First-principles data

hybrid DFT (HSE06) gives tetragonal BeLiAsO<sub>4</sub> in I-4, #82 a calculated minimum direct energy gap of 6.89 eV.
hybrid DFT (HSE06) predicts that cubic scandium(III) fluoride (ScF<sub>3</sub>) in Pm-3m, #221 has a calculated minimum direct energy gap of 9.31 eV.
hybrid DFT (HSE06) gives ZnAl4As4Se in Pmn21 a calculated minimum direct energy gap of 2.23 eV.
hybrid DFT (HSE06) predicts that tetragonal ZrAg<sub>4</sub>Se<sub>4</sub> in I-42m, #121 has a calculated minimum direct energy gap of 2.38 eV and a calculated E<sub>g</sub> (with SOC) of 1.86 eV.
hybrid DFT (HSE06) predicts that orthorhombic LiRbBr<sub>2</sub> in Cmcm, #63 has a calculated minimum direct energy gap of 5.57 eV and a calculated E<sub>g</sub> (with SOC) of 5.46 eV.
hybrid DFT (HSE06) gives cubic HgMg<sub>3</sub>Te<sub>4</sub> in P-43m, #215 a calculated minimum direct energy gap of 1.99 eV and a calculated E<sub>g</sub> (with SOC) of 1.70 eV.
r²SCANh predicts that CaPbZr2O6 in Pmc21 has a calculated minimum direct energy gap of 4.50 eV, a calculated density of 6.45 g/cm^3 and an energy above the convex hull of competing phases of 32 meV/atom.
hybrid DFT (HSE06) predicts that β-zirconium chloronitride has a calculated minimum direct energy gap of 3.18 eV and a calculated E<sub>g</sub> (with SOC) of 2.73 eV. Experimentally, it has a smallest direct gap of 3.4 eV (at an unstated temperature, by optical absorption) and a band gap of 3.0 eV.
r²SCAN+U gives CuCdF4 in I4/mcm a calculated minimum direct energy gap of 3.68 eV.
hybrid DFT (HSE06) predicts that zinc-blende AlAs in F-43m has a calculated minimum direct energy gap of 2.87 eV and a calculated E<sub>g</sub> (with SOC) of 1.99 eV. As measured, it has a smallest direct gap of 3.02 eV (298 K, at zone centre) and a band gap of 2.16 eV (approximate).
hybrid DFT (HSE06) predicts that β-potassium silyl has a calculated minimum direct energy gap of 3.24 eV.
hybrid DFT (HSE06) gives monoclinic Sr<sub>3</sub>B<sub>2</sub>S<sub>6</sub> in C2/c, #15 a calculated minimum direct energy gap of 3.34 eV, a calculated density of 3.06 g/cm^3 and an energy above the convex hull of competing phases of -3 meV/atom.
hybrid DFT (HSE06) gives CuSc5S8 in F-43m a calculated minimum direct energy gap of 2.14 eV, a calculated density of 3.04 g/cm^3 and an energy above the convex hull of competing phases of 36 meV/atom.
hybrid DFT (HSE06) predicts that monoclinic HgMgF<sub>4</sub> in P2<sub>1</sub>/c, #14 has a calculated minimum direct energy gap of 4.33 eV and a calculated E<sub>g</sub> (with SOC) of 4.14 eV.
hybrid DFT (HSE06) predicts that tetragonal ZnMg<sub>4</sub>O<sub>5</sub> in I4/m, #87 has a calculated minimum direct energy gap of 5.73 eV, a calculated density of 4.30 g/cm^3 and an energy above the convex hull of competing phases of 23 meV/atom.
hybrid DFT (HSE06) predicts that rhombohedral sodium metathioborate (NaBS<sub>2</sub>) in R-3c, #167 has a calculated minimum direct energy gap of 3.41 eV.